Formula; Space group; Case; Method; Remark; Result; experimental value
Mo2S3Se; #156; (0001) plane strained biaxially by +1.5%; PET-OMAD-S+D3(BJ) (machine-learned potential); -; mean atomic volume 17.2 Å^3/atom; -
W4SSe7; #6; applied [010]–[001] shear of +3.6%; HSE06@PBE; -; calculated Eg^dir 1.551 eV; -
GaAlN2; #156; (0001) plane strained biaxially by +3%; PET-MAD-S 1.6 (machine-learned potential); -; mean atomic volume 11.4 Å^3/atom; -
CsTiICl2; #123; uniaxially strained by -1.5% along [100]; DFT-PBEsol; -; "density of states within about 0.2 eV of the Fermi energy 0.732 states/eV per atom; degree of spin polarisation around EF 99.99 %; maximum atom-resolved spin moment 1.555 μB; E_strained − E_unstrained 0.478 meV/atom; applied uniaxial stress (σ > 0 for tension) -0.419 GPa"; -
GeSi4C7; #174; -; PBE+D3; doubtful: the gap is so narrow that the bands may be inverted; harmonic mean of the directional hole effective masses 0.116 m₀; -
TaTi3Si4; #47; (001) plane strained biaxially by +1.6%; DFT (LDA); -; "density of states within about 0.2 eV of the Fermi energy 0.611 states/eV per atom; E_strained − E_unstrained 3.563 meV/atom; average of the two in-plane principal stresses (tension taken as positive) 2.522 GPa"; -
YSc6AlN8; Pmm2; -; DFT-PBE; doubtful: the gap is so narrow that the bands may be crossed or inverted; calculated Eg 0.14 eV; -
Ba2SbVO6; #123; FM; LAK; doubtful: the average over energy may be far from the value at the Fermi level itself, and can even change the other way; density of states within about 0.4 eV of the Fermi energy 0.239 states/eV per atom; -
ScSn3Ge4; #221; -; DFT-r2SCAN; -; calculated Eg 0.00 eV; -
Sr2MgWO6; P4/mbm; -; DFT-r2SCAN; -; ΔEf -2.85 eV atom⁻¹; -
Fe2Co3PtNi2; Pmmm; -; PET-OMat-S (machine-learned potential); -; K0 180 GPa; -
MgZnO2; R3m; at 8 GPa; DFT-PBEsol; -; mean atomic volume 11.2 Å^3/atom; -
CdZn2Te3; #186; -; DFT-r2SCAN; -; "G_VRH 19.74 GPa; modulus of elasticity (Hill average) 51.72 GPa; c11 71.74 GPa; c12 33.45 GPa; c13 26.57 GPa"; -
In7AlAs8; Pmm2; -; DFT-PBEsol; -; "ρ 5.391 g/cm³; mean nearest-neighbour distance 2.590 Å; a-axis lattice constant 4.270 Å; lattice parameter b 8.553 Å; lattice constant c 12.06 Å; ⟨dNN⟩ (Al site, 4-fold coordination) 2.502 Å"; -
SnMgO2; #39; -; rev-vdW-DF2; -; mean atomic volume 13.3 Å^3/atom; -
Ga3AlAs2Sb2; Pmm2; -; PET-OMAD-S (machine-learned potential); -; ΔEf -0.21 eV atom⁻¹; -
TiSiO4; Cmmm; +4.5% uniaxial strain along [001], other dimensions held; DFT-PBEsol; -; "mean nearest-neighbour distance 1.853 Å; shortest O–neighbor distance in the first coordination shell 1.816 Å; distance from oxygen to the furthest atom in its first coordination sphere 1.992 Å"; -
Mo2V2S7Se; #156; -; DFT-PBE; -; net magnetization 0.14 Bohr magnetons per atom; -
rutile (titania); -; -; DFT-HSE06; -; calculated Eg 3.14 eV; band gap 3.0 eV (rutile)
ScPb2NbO6; #25; uniaxially strained by +0.5% along [010]; DFT-PBEsol; -; calculated Eg 2.33 eV; unstrained ScPb2NbO6 (alloy, Pm-3m): band gap 3.2 eV (optical absorption edge)
Li2ZnVF7; #74; -; PBE+U; -; net magnetization 0.18 Bohr magnetons per atom; -
AuSbSSe; R3m; -; PBE+D3(BJ); -; ΔEf 0.07 eV atom⁻¹; -
HgZnF4; #141; -; HSE06@PBE; -; calculated Eg 3.59 eV; -
germanium oxide; #9; (001) plane strained biaxially by -1.5%; HSE06@PBE; -; calculated Eg^dir 5.241 eV; unstrained GeO2 (rutile, P42/mnm): optical gap 5.35 eV (direct-allowed transition)
WMoTe4; #187; -; revPBE; -; me* 0.47 m₀; -
Sr2NbRuO6; I4/m; -; DFT-PBEsol; -; mean atomic volume 12.4 Å^3/atom; -
OsRuB4; #25; (001) plane strained biaxially by +1%; DFT-r2SCAN; -; calculated Eg 0.00 eV; -
Ti2GaAl; #123; (001)-plane biaxial strain: +2.25%, cell clamped out of plane; DFT (LDA); -; "density of states within about 0.2 eV of the Fermi energy 0.792 states/eV per atom; E_strained − E_unstrained 13.75 meV/atom; average of the two in-plane principal stresses (tension taken as positive) 6.111 GPa"; -
ThBi2; #129; -; PET-OMat-S (machine-learned potential); -; "c44 17.87 GPa; isotropic Poisson ratio (VRH) 0.328; polycrystalline P-wave velocity 2.925 km/s; S-wave velocity of the polycrystalline material 1.481 km/s; Debye temperature derived from elastic moduli 154.8 K"; -
Cd2ZnSe3; I4/mmm; -; SevenNet-0 (machine-learned potential); -; mean atomic volume 22.4 Å^3/atom; -
ScAlP2; #156; -; rev-vdW-DF2; -; harmonic mean of the directional hole effective masses 2.315 m₀; -
WHfS3Se; #156; -; rev-vdW-DF2; -; "ρ 7.203 g/cm³; mean nearest-neighbour distance 2.503 Å; a-axis lattice constant 3.456 Å; lattice constant c 11.98 Å; ⟨dNN⟩ (Hf site, 6-fold coordination) 2.513 Å"; -